MgHg4STe4 [#44]; SOGGA; formation energy -0.29 eV per atom
NiCu2Ag2 [Cm]; HSE06; K0 119 GPa
Nb4SiGe3Se4 [#121]; r2SCAN+D3(BJ); mean density of states in a window of roughly ±0.4 eV centred on EF 0.422 states/eV per atom; maximum zone-centre phonon frequency ω_max of the modelled cell 413.5 cm⁻¹
BaPdZnIn [#160]; LDA; formation energy -0.45 eV per atom
HfAl2Si [#139]; r2SCAN; average volume per atom 16.2 Å³ per atom
Zn2GeSiSb4 [I-4]; PET-OMAD-S+D3(BJ) (machine-learned potential); elastic modulus C44 37.27 GPa; Hill-averaged Poisson ratio 0.293; polycrystalline P-wave velocity 4.096 km/s; polycrystalline transverse sound velocity 2.216 km/s; Debye temperature (elastic) 246.7 K
Na2HgBr4 [#65]; LDA; effective mass of electrons 0.31 m₀
Hf4W [#87]; HSEsol; theoretical band-gap energy 0.00 eV
SbAsP6 [#146]; BLYP+D3(BJ)+SOC; formation energy 0.09 eV per atom
chalcopyrite cadmium tin arsenide [#122], biaxially strained by -1.5% in the (100) plane; SG4; lowest optical phonon frequency at Γ (imaginary shown as negative) 31.70 cm⁻¹
Na2ZnPbSeS3 [#8]; r2SCAN; formation energy -0.81 eV per atom
Sc2HfN [#71]; HSE06; average volume per atom 18.2 Å³ per atom
Be2Cd2HgS5 [#160]; PBEsol; crystal density 4.933 g/cc; average nearest-neighbor distance ⟨dNN⟩ 2.281 angstrom; a 3.806 angstrom; length of lattice vector c 48.59 angstrom; average distance from the S site to its first coordination shell 2.361 angstrom
WMn2Pt [P4/mmm]; SOGGA11; net spin moment 0.38 μB per atom
CdHg2ZnS4 [#8], uniaxial strain ∥ [100]: -0.5%; HSE06; a 13.52 angstrom; unit-cell parameter b 4.083 angstrom; length of lattice vector c 7.103 angstrom; crystal density 6.075 g/cc; average nearest-neighbor distance ⟨dNN⟩ 2.451 angstrom; shortest Cd–X distance (X in the first shell) 2.521 angstrom
SnSi3 [C2/m]; MACE-MPA-0 (machine-learned potential); formation energy 0.11 eV per atom
LiCdPO4 [#82]; MACE-MPA-0+D3(BJ) (machine-learned potential); GH 20.63 GPa; VRH Young's modulus 55.74 GPa; elastic modulus C11 91.21 GPa; elastic modulus C12 49.24 GPa; elastic modulus C13 53.23 GPa; elastic modulus C33 69.96 GPa
NbTi3C4 [#65]; WC; mean density of states in a window of roughly ±0.2 eV centred on EF 0.259 states/eV per atom
NaAg3Sr2S4 [#8]; PBEsol (remark: doubtful); ⟨ε∞⟩ 6.619; zero-frequency electronic refractive index (directional average) 2.573
CdZnSe2 [#160], biaxially strained by +1% in the (0001) plane; GLLB-SC; theoretical band-gap energy 1.52 eV; vs experiment: unstrained CdZnSe2 (alloy, F-43m): band gap = 2.1 eV (experimental value quoted from Adachi's 2009 compilation)
Pb2Sn2Se2STe [#47]; MACE-MPA-0 (machine-learned potential) (remark: doubtful: the cell and its end members may not have kept one structure); energy relative to the composition-weighted average of Pb2Sn2Se3Te and Pb2Sn2S3Te in their Pmmm forms -5.133 meV/atom
RbCa4P2As [#123]; r2SCAN; average volume per atom 34.3 Å³ per atom
SnPtO4 [#65]; r2SCAN (remark: doubtful: the gap is so narrow that the bands may be crossed or inverted); theoretical band-gap energy 0.09 eV
GaAlAs2 [#156], biaxially strained by +1% in the (0001) plane; GFN1-xTB (tight binding); average volume per atom 23.2 Å³ per atom